compound & space group & functional & result & lab value \\
\hline
trigonal SrMn2As2 (strontium manganese arsenide) & P-3m1 & PBEsol & lattice constant a 4.114 Å; unit cell dimension c 7.175 Å & a = 4.306, c = 7.315 Å (X-ray diffraction) \\
C14 ZrAl2 & P63/mmc & PBE & lattice constant a 5.297 Å; unit cell dimension c 8.762 Å & a = 5.275, c = 8.736 Å (C14) \\
monoclinic lanthanum calcium oxoborate (Ca4LaO(BO3)3) & Cm & vdW-DF3-opt2 & lattice constant a 8.127 Å; unit-cell edge length b 16.041 Å; unit cell dimension c 3.614 Å; interaxial angle β 101.32 degrees & a = 8.166, b = 16.076, c = 3.631 Å (295 K, powder XRD, on the paper's own axes) \\
β-selenium(IV) chloride & - & revPBE+D3 & lattice constant a 16.352 Å; unit-cell edge length b 10.095 Å; unit cell dimension c 14.645 Å; interaxial angle β 116.70 degrees & - \\
monoclinic CsSbS2 & P2_1/c & r²SCANh & lattice constant a 7.868 Å; unit-cell edge length b 9.911 Å; unit cell dimension c 7.068 Å; interaxial angle β 100.69 degrees & a = 7.715, c = 7.059 Å (structure determination, on the paper's own axes) \\
C15 NbCo2 & Fd-3m & PBEsol & lattice constant a 6.645 Å & a = 6.74 Å (Cu2Mg type (C15)) \\
tetragonal stannic fluoride (SnF4) & I4/mmm & LDA & lattice constant a 4.042 Å; unit cell dimension c 7.567 Å & a = 4.048, c = 7.93 Å (SnF4 type) \\
paraelectric antimony sulphoiodide & Pnma & HSEsol & lattice constant a 8.544 Å; unit-cell edge length b 4.036 Å; unit cell dimension c 10.239 Å & a = 8.533, b = 4.104, c = 10.142 Å (powder, 300 K, synchrotron XRD, on the paper's own axes) \\
tetragonal Th3Si2 (thorium silicide) & P4/mbm & HSE06 & lattice constant a 7.863 Å; unit cell dimension c 4.145 Å & a = 7.835, c = 4.154 Å (tetragonal) \\
cubic perovskite potassium trifluoronickelate & - & r²SCANh & lattice constant a 3.991 Å & a = 4.013 Å (perovskite, cubic perovskite cell) \\
K2S & Fm-3m & optB86b-vdW & lattice constant a 7.353 Å & a = 7.39 Å (fluorite, X-ray diffraction) \\
BaCuB2O5 & C2 & PBEsol & lattice constant a 6.411 Å; unit-cell edge length b 9.111 Å; unit cell dimension c 4.029 Å; interaxial angle β 96.61 degrees & a = 6.485, b = 9.165, c = 3.971 Å (on the paper's own axes) \\